Simulation summary

- α-Zr, under 6 GPa: PBEsol density of states within about 0.2 eV of the Fermi energy 1.010 states/eV per atom, average Fermi velocity 3.573 10⁵ m/s, free-carrier plasma energy averaged over all directions 4.530 eV, unscreened plasma energy in the basal plane 4.295 eV, unscreened plasma frequency along c 4.966 eV, orientationally averaged ρλ figure of merit 10.96 10⁻¹⁶ Ω m²
- tetragonal TiH₂: r2SCAN density of states within about 0.2 eV of the Fermi energy 0.320 states/eV per atom
- 9R Li (space group R3̄m, rhombohedral): r2SCAN density of states within about 0.2 eV of the Fermi energy 0.458 states/eV per atom, average Fermi velocity 8.518 10⁵ m/s, free-carrier plasma energy averaged over all directions 6.788 eV, unscreened plasma energy in the basal plane 6.765 eV, unscreened plasma frequency along c 6.833 eV, orientationally averaged ρλ figure of merit 9.729 10⁻¹⁶ Ω m²; vs lab value: Li (Im-3m): plasma energy 6.4 eV (Drude fit to optical data), plasma energy 6.4 eV (by fitting optical data)
- B2 CoAl: LDA density of states within about 0.2 eV of the Fermi energy 0.413 states/eV per atom
- HfVNbN₃ (space group I4mm, tetragonal), constrained to the HfTiNbN₃ lattice: PBEsol density of states within about 0.2 eV of the Fermi energy 0.552 states/eV per atom, free-carrier plasma energy averaged over all directions 6.456 eV, unscreened plasma energy in the basal plane 7.856 eV, unscreened plasma frequency along c 1.276 eV, orientationally averaged ρλ figure of merit 7.014 10⁻¹⁶ Ω m², basal-plane resistivity scaling figure of merit (ρ0λ) 4.749 10⁻¹⁶ Ω m²
- TiSi (space group Fm-3m): WC density of states within about 0.2 eV of the Fermi energy 0.297 states/eV per atom, average Fermi velocity 3.499 10⁵ m/s, free-carrier plasma energy averaged over all directions 2.416 eV, orientationally averaged ρλ figure of merit 35.02 10⁻¹⁶ Ω m²
- face-centered cubic Al, +1% axial strain in the [110] direction: PBE density of states within about 0.2 eV of the Fermi energy 0.387 states/eV per atom, average Fermi velocity 14.91 10⁵ m/s, free-carrier plasma energy averaged over all directions 12.45 eV, orientationally averaged ρλ figure of merit 5.005 10⁻¹⁶ Ω m²; vs lab value: unstrained Al (Fm-3m): plasma energy 14.8 eV, product of resistivity and mean free path 7.6 10⁻¹⁶ Ω m² (single crystal, by Fuchs' model, residual resistivity against thickness)
- Ti₂CSn (space group P6₃/mmc, hexagonal), constrained to the Ti₂CGe lattice: vdW-DF-C09 density of states within about 0.2 eV of the Fermi energy 0.373 states/eV per atom
- WCu (space group P4/nmm, tetragonal): PBE density of states within about 0.2 eV of the Fermi energy 0.561 states/eV per atom, average Fermi velocity 3.855 10⁵ m/s
- B2 TiRu: PBE density of states within about 0.2 eV of the Fermi energy 0.267 states/eV per atom, average Fermi velocity 6.426 10⁵ m/s
- tetragonal ZrH₂: LDA density of states within about 0.2 eV of the Fermi energy 0.194 states/eV per atom
- AuAg2Cd (space group P-3m1): PBEsol+D3(BJ) density of states within about 0.2 eV of the Fermi energy 0.270 states/eV per atom, average Fermi velocity 11.51 10⁵ m/s
- NaCl-type SnAs, +2% axial strain in the [001] direction: PBEsol+SOC density of states within about 0.2 eV of the Fermi energy 0.318 states/eV per atom, average Fermi velocity 14.59 10⁵ m/s
- β-brass (CuZn), under 4 GPa: PBE+D3 density of states within about 0.2 eV of the Fermi energy 0.239 states/eV per atom, average Fermi velocity 13.66 10⁵ m/s
- ZrTiSi (space group R3m, rhombohedral): PBE density of states within about 0.2 eV of the Fermi energy 0.480 states/eV per atom, average Fermi velocity 2.366 10⁵ m/s
- Pd₃Cu₃Sn₂ (space group P6̄m2, hexagonal): AM05 density of states within about 0.2 eV of the Fermi energy 0.407 states/eV per atom
- PtRh (space group P3̄m1, trigonal): WC+SOC density of states within about 0.2 eV of the Fermi energy 1.645 states/eV per atom, average Fermi velocity 3.136 10⁵ m/s
- RhCuAl₂ (space group P3m1, trigonal): r2SCAN (remark: doubtful) density of states within about 0.2 eV of the Fermi energy 0.441 states/eV per atom
- Ti₂VC₂N (space group I4mm, tetragonal): PW91 density of states within about 0.2 eV of the Fermi energy 0.429 states/eV per atom
- EuGe2-type CaSi2 (space group P-3m1): PBEsol density of states within about 0.2 eV of the Fermi energy 0.199 states/eV per atom, average Fermi velocity 6.473 10⁵ m/s, free-carrier plasma energy averaged over all directions 3.373 eV, unscreened plasma energy in the basal plane 3.667 eV, unscreened plasma frequency along c 2.693 eV, orientationally averaged ρλ figure of merit 30.50 10⁻¹⁶ Ω m²
- Nb (space group Im-3m): r2SCAN density of states within about 0.2 eV of the Fermi energy 1.391 states/eV per atom, average Fermi velocity 6.071 10⁵ m/s
- Ru₂Cu (space group P3̄m1, trigonal), constrained to the Ru₂Ir lattice: PW91 density of states within about 0.2 eV of the Fermi energy 1.220 states/eV per atom, average Fermi velocity 3.759 10⁵ m/s
- LaRh₂B₂C (space group I4/mmm, tetragonal), constrained to the LaNi₂B₂C lattice: PBEsol density of states within about 0.2 eV of the Fermi energy 0.331 states/eV per atom, free-carrier plasma energy averaged over all directions 4.789 eV, unscreened plasma energy in the basal plane 4.918 eV, unscreened plasma frequency along c 4.520 eV, orientationally averaged ρλ figure of merit 12.57 10⁻¹⁶ Ω m², basal-plane resistivity scaling figure of merit (ρ0λ) 12.03 10⁻¹⁶ Ω m²
- β-Sn (space group I4₁/amd, tetragonal), -2.4% (001) biaxial strain, out-of-plane dimension fixed: revPBE density of states within about 0.2 eV of the Fermi energy 0.427 states/eV per atom, average Fermi velocity 13.43 10⁵ m/s
- Nb₂SC MAX phase (space group P6₃/mmc, hexagonal): PBE density of states within about 0.2 eV of the Fermi energy 0.428 states/eV per atom
- CaCu5 (space group P6/mmm), on the lattice of YCu5: LDA density of states within about 0.2 eV of the Fermi energy 0.427 states/eV per atom
- A15 V3Ir (space group Pm-3n): PBE density of states within about 0.2 eV of the Fermi energy 0.650 states/eV per atom
- W (space group Im-3m), +1% biaxial strain in the (111) plane: r2SCAN density of states within about 0.2 eV of the Fermi energy 0.390 states/eV per atom, average Fermi velocity 8.366 10⁵ m/s, free-carrier plasma energy averaged over all directions 7.400 eV, unscreened plasma energy in the basal plane 7.364 eV, unscreened plasma frequency along c 7.472 eV, orientationally averaged ρλ figure of merit 9.077 10⁻¹⁶ Ω m²; vs lab value: W (Im-3m): product of resistivity and mean free path 10.1 10⁻¹⁶ Ω m² (film, by Fuchs' model, Fuchs-Sondheimer fit of resistivity against thickness); unstrained W (Im-3m): plasma energy 7 eV (infrared surface-wave interferometry), plasma energy 6.2 eV (295 K, Drude fit), plasma energy 6.41 eV (Drude fit by eye to infrared optical constants)
- W₂BSi (space group P6̄m2, hexagonal): r2SCAN density of states within about 0.2 eV of the Fermi energy 0.554 states/eV per atom, average Fermi velocity 3.899 10⁵ m/s, GH 83.27 GPa, E_VRH 226.3 GPa, elastic stiffness c11 306.3 GPa, elastic stiffness c12 258.2 GPa
- PdIn (space group Pm-3m): r2SCAN density of states within about 0.2 eV of the Fermi energy 0.311 states/eV per atom, average Fermi velocity 11.16 10⁵ m/s, free-carrier plasma energy averaged over all directions 8.023 eV, orientationally averaged ρλ figure of merit 9.005 10⁻¹⁶ Ω m²
- NbTa₂C₃ (space group P3̄m1, trigonal): PBEsol density of states within about 0.2 eV of the Fermi energy 0.319 states/eV per atom, GH 227.8 GPa, E_VRH 557.5 GPa, elastic stiffness c11 627.5 GPa, elastic stiffness c12 168.8 GPa, elastic stiffness c13 213.2 GPa
- W₂NbCN₂ (space group P3m1, trigonal): optB86b-vdW density of states within about 0.2 eV of the Fermi energy 0.330 states/eV per atom